Calculated properties

formula  space group  measured  functional  remark  energy of formation [eV per atom]
RuCu2  Immm  -  DFT-LDA  doubtful: it includes the strain energy of another functional's geometry  0.33
HfN4Nb3  Pmm2  -  hybrid DFT (HSE06)  doubtful: it includes the strain energy of another functional's geometry  -1.35
BaGePd2  R-3m  -  DFT-LDA  -  -0.65
CuMo3  Immm  -  optB88-vdW  -  0.26
CoI6Sr2  C2/m  -  DFT (PBEsol)  doubtful: it includes the strain energy of another functional's geometry  -1.27
B4MoNbV2  Amm2  -  DFT (r2SCAN)  -  -0.78
AgLiMoO4  I-4  -  DFT (PBEsol)  -  -1.64
Ag2CdS3SeSi  Cm  -  LAK  doubtful: it includes the strain energy of another functional's geometry  -0.61
O7Sc2Sr3  I4/mmm  -  optPBE-vdW  -  -3.05
chalcopyrite As2CdGe  -  formation enthalpy -64.8 kJ/mol  hybrid DFT (HSE06)  -  -0.16
F4K2O2W  C2/m  -  r²SCAN+D3(BJ)-ATM  -  -2.77
I6Li2Te  P-31m  -  MACE-MPA-0+D3(BJ) (machine-learned potential)  -  -0.95
Cu2GaZr  P63/mmc  -  r²SCAN+SOC  -  -0.37
In3Pd2  P-3m1  formation enthalpy -276.1 kJ/mol (powder, 320 K, tin solution calorimetry)  optB88-vdW  -  -0.43
GaNi8  I4/mmm  -  DFT (PBEsol)  -  -0.13
SrLa3Zn2  P4/mmm  -  hybrid DFT (HSE06)  doubtful: it includes the strain energy of another functional's geometry  -0.19